vdW-DF2 run on cubic Laves phase Ni2Sc finished: spin magnetic moment μ_S on the scandium atom = 0.00 μ_B, spin magnetic moment μ_S on the nickel atom = 0.00 μ_B
revPBE run on C14 Fe2Sc (P6_3/mmc) finished: spin magnetic moment μ_S on the scandium atom = 0.46 μ_B, spin magnetic moment μ_S on the iron atom = 1.88 μ_B
optB86b-vdW run on tetragonal CoSc2 (I4/mcm) finished: spin magnetic moment μ_S on the scandium atom = 0.00 μ_B, spin magnetic moment μ_S on the cobalt atom = 0.00 μ_B
r2SCAN+rVV10 run on hcp Sc (P63/mmc) finished: spin magnetic moment μ_S on the scandium atom = 0.45 μ_B
MS2 run on hexagonal InSc3 (P6_3/mmc) finished: spin magnetic moment μ_S on the scandium atom = 0.38 μ_B [measured: ordered moment 0.051 μB (for Sc, magnetisation)]
BLYP run on cubic Laves phase Co2Sc finished: spin magnetic moment μ_S on the scandium atom = 0.22 μ_B, spin magnetic moment μ_S on the cobalt atom = 1.07 μ_B
r2SCAN+D3 run on hexagonal AlSc2 (P6_3/mmc) finished: spin magnetic moment μ_S on the scandium atom = 0.31 μ_B